{"formula": "KLuGeS₃", "sg": "P2₁/m", "xc": "HSE06", "theoretical band gap [eV]": 1.74}
{"formula": "beta-KSiH₃", "xc": "r²SCAN", "volume [Å³ per atom]": 16.0, "experiment": "volume 16.26 Å³/atom (diffraction)"}